{"formula": "wolframite-type NbO4Sc", "xc": "DFT (PBEsol)", "V/N [Å³ per atom]": 11.5}
{"formula": "ordered GaAs0.75P0.25", "sg": "P-43m, #215", "xc": "GFN1-xTB (tight binding)", "V/N [Å³ per atom]": 23.6}
{"formula": "ordered Ga0.8Al0.2P", "sg": "R3m, #160", "xc": "DFT (PBEsol)", "V/N [Å³ per atom]": 20.2}
{"formula": "BiGe2SbTe5", "sg": "Cm, #8", "xc": "PET-OMat-S (machine-learned potential)", "V/N [Å³ per atom]": 33.3}
{"formula": "In6STe5", "sg": "Cm, #8", "xc": "SevenNet-l3i5+D3(BJ) (machine-learned potential)", "V/N [Å³ per atom]": 30.0}
{"formula": "ZrCo3B2", "sg": "P6/mmm", "xc": "MACE-MPA-0 (machine-learned potential)", "V/N [Å³ per atom]": 10.3, "experiment": "volume 10.39 Å³/atom (diffraction)"}
{"formula": "zincblende GaSb", "xc": "PET-OMat-S+D3(BJ) (machine-learned potential)", "V/N [Å³ per atom]": 28.8}
{"formula": "W", "sg": "Pm-3n, #223", "xc": "EAM (force field)", "V/N [Å³ per atom]": 15.2, "experiment": "volume 16.42 Å³/atom (diffraction)"}